Simulation summary

Calculations on the (110) surface of chalcopyrite CdGeAs2 (space group I-42d) (12.6 Å film) with PW91 yield an ionization energy of 4.94 eV.
With DFT-PBEsol, we obtain for the (11-20) face of AlInN2 (space group P3m1, #156) (t_film = 5.0 Å) an ionization energy of 5.19 eV.
With DFT-PBEsol, we obtain for the (11-20) face of Zn3CdO4 (space group P3m1, #156) (t_film = 6.6 Å) an ionization energy of 5.97 eV.
With HSE06@PBE, we obtain for a sheet of Ge2SSe (space group Pmc21) (1 layer) an ionization energy of 4.90 eV. In the lab, Ge2SSe (alloy, Pnma) shows an ionisation energy of 5.6 eV (XPS).
Calculations on a free-standing 2D crystal of Sb4SSe2Te3 (space group Cm, #8) (number of layers: 3) with DFT (LDA) (remark: doubtful) yield an ionization energy of 5.37 eV.
With B3LYP, we obtain for the (110) face of chromatite (calcium chromate) (t_film = 10.4 Å) (remark: doubtful) an ionization energy of 8.72 eV.
With vdW-DF-cx, we obtain for a free-standing 2D crystal of Ge2TeSe (space group Pmc21, #26) (1L) (remark: doubtful) an ionization energy of 4.37 eV.
Calculations on a (010) slab of AlGaInAs3 (~10 Å thick ({100} of the parent tetragonal lattice)) with DFT-r2SCAN yield an ionization energy of 5.31 eV.
Calculations on the (110) face of rock-salt scandium nitride (space group Fm-3m, #225) (t_film = 6.3 Å) with DFT-PBEsol yield an ionization energy of 3.49 eV.
Calculations on a free-standing 2D crystal of ScSnSbTe4 with optB88-vdW yield an ionization energy of 4.73 eV.
With HSE06@PBE, we obtain for the (010) face of monoclinic KO3Cl (t_film = 11.2 Å) an ionization energy of 7.79 eV.
With DFT (LDA), we obtain for the (11-20) face of GaScN2 (space group R-3m, #166) (t_film = 7.8 Å) an ionization energy of 4.27 eV.
With DFT-PBEsol, we obtain for a free-standing 2D crystal of Bi5SbTe9 an ionization energy of 5.26 eV.
With r²SCAN+D3(BJ)-ATM, we obtain for a free-standing 2D crystal of WSeS (tungsten sulfoselenide) (space group C2/m, #12) (number of layers: 4) an ionization energy of 5.13 eV.
With PBEsol+D3(BJ), we obtain for the (11-20) face of InAuSeTe (space group R3m, #160) (t_film = 9.1 Å) an ionization energy of 5.25 eV.
Calculations on the (11-20) face of NaYF4 (sodium yttrium fluoride) (space group R-3m, #166) (t_film = 5.7 Å) with vdW-DF yield an ionization energy of 8.01 eV.
Calculations on the (10-10) face of MgCd5S5Se (space group P31m, #157) (t_film = 18.6 Å) with DFT-r2SCAN yield an ionization energy of 6.33 eV.
Calculations on a sheet of Hf2Sn2Se3S5 (space group Cm) (1 layer) with HSEsol (remark: doubtful) yield an ionization energy of 6.85 eV.
With DFT-PBEsol, we obtain for the (100) surface of AgInSe2 (space group P4/nmm) (7.9 Å film) an ionization energy of 4.69 eV.
Calculations on the (11-20) face of SnPbSe2 (space group R-3m, #166) (t_film = 4.3 Å) with DFT-HSE06 yield an ionization energy of 5.03 eV.
With DFT-PBEsol, we obtain for the (10-10) face of CsCaBr3 (cesium calcium bromide) (space group P63/mmc, #194) (t_film = 6.7 Å) an ionization energy of 6.12 eV.
With DFT (LDA), we obtain for a sheet of InGaSe2 (space group R3m) (2 layers) (remark: doubtful) an ionization energy of 5.90 eV.
With LAK, we obtain for a sheet of ScHO2 (space group Cmc21) (2 layers) an ionization energy of 5.60 eV.
With DFT-r2SCAN, we obtain for the (010) face of AlGa3N2P2 (space group Cm, #8) (t_film = 5.3 Å) an ionization energy of 5.55 eV.